Computed values

| crystal | space group | functional | remark | result | measured |
|---|---|---|---|---|---|
| Ag<sub>6</sub>Mo<sub>10</sub>O<sub>33</sub> | P-1 | PBE+D3 | - | a-axis lattice constant 7.554 Å; lattice constant b 8.278 Å; unit-cell parameter c 11.307 Å; interaxial angle alpha 81.40 deg; unit-cell angle β 78.34 deg; γ 74.11 deg | - |
| delafossite LaCuO2 | R-3m | PBE+D3 | - | a-axis lattice constant 3.834 Å; unit-cell parameter c 16.959 Å | a = 3.83, c = 17.1 Å (diffraction) |
| Th3P4-type Nd<sub>3</sub>Te<sub>4</sub> | - | DFT-PBEsol | - | a-axis lattice constant 9.385 Å | a = 9.43 Å (Th3P4 type) |
| Na<sub>2</sub>SiO<sub>3</sub> | Cmc2<sub>1</sub> | revPBE | - | a-axis lattice constant 10.743 Å; lattice constant b 6.234 Å; unit-cell parameter c 4.945 Å | a = 10.43, b = 6.02, c = 4.81 Å (diffraction, on the paper's own axes) |
| K2B4O7 | P-1 | hybrid DFT (HSE06) | - | a-axis lattice constant 6.509 Å; lattice constant b 9.702 Å; unit-cell parameter c 10.440 Å; interaxial angle alpha 89.14 deg; unit-cell angle β 77.38 deg; γ 78.95 deg | - |
| orthorhombic LaScO<sub>3</sub> | Pnma | vdW-DF2 | - | a-axis lattice constant 5.928 Å; lattice constant b 8.266 Å; unit-cell parameter c 5.784 Å | a = 5.791, b = 8.095, c = 5.68 Å (diffraction, on the paper's own axes) |
| orthorhombic Ru<sub>2</sub>Si<sub>3</sub> | - | r²SCAN0 | - | a-axis lattice constant 10.980 Å; lattice constant b 8.867 Å; unit-cell parameter c 5.491 Å | a = 10.991, b = 8.905, c = 5.495 Å (diffraction, on the paper's own axes) |
| LuAg<sub>2</sub> | I4/mmm | BLYP | - | a-axis lattice constant 3.766 Å; unit-cell parameter c 9.250 Å | a = 3.628, c = 9.113 Å (MoSi2 type) |
| Tl<sub>3</sub>AsSe<sub>3</sub> | R3m | revPBE | it relaxed far from the starting structure | a-axis lattice constant 10.592 Å; unit-cell parameter c 7.948 Å | a = 9.87, c = 7.094 Å (single crystal, single-crystal X-ray diffraction) |
| cubic Na<sub>2</sub>WO<sub>4</sub> | - | optB86b-vdW | - | a-axis lattice constant 9.132 Å | a = 9.13 Å (298 K, diffraction) |
| type-II clathrate Na<sub>3</sub>Si<sub>17</sub> | - | DFT-PBE | - | a-axis lattice constant 14.785 Å | a = 14.712 Å (clathrate-II, 300 K, synchrotron powder XRD) |
| EuPd<sub>2</sub>Si<sub>2</sub> | I4/mmm | hybrid DFT (HSE06) | - | a-axis lattice constant 4.271 Å; unit-cell parameter c 9.894 Å | a = 4.24, c = 9.863 Å (300 K, powder X-ray diffraction) |
| CeSn<sub>3</sub> | Pm-3m | AM05 | - | a-axis lattice constant 4.635 Å | a = 4.722 Å (ordered Cu3Au type) |
| L21 Pd<sub>2</sub>HfAl | - | revTPSS | - | a-axis lattice constant 6.356 Å | a = 6.376 Å (polycrystal, powder XRD) |
| CsLu<sub>7</sub>S<sub>11</sub> | Cmce | DFT-PBE | - | a-axis lattice constant 15.373 Å; lattice constant b 13.421 Å; unit-cell parameter c 18.891 Å | a = 15.228, b = 13.357, c = 18.777 Å (293 K, diffraction, on the paper's own axes) |
| CaZn<sub>2</sub>N<sub>2</sub> | P-3m1 | vdW-DF-cx | - | a-axis lattice constant 3.431 Å; unit-cell parameter c 5.949 Å | a = 3.464, c = 6.01 Å (powder X-ray diffraction) |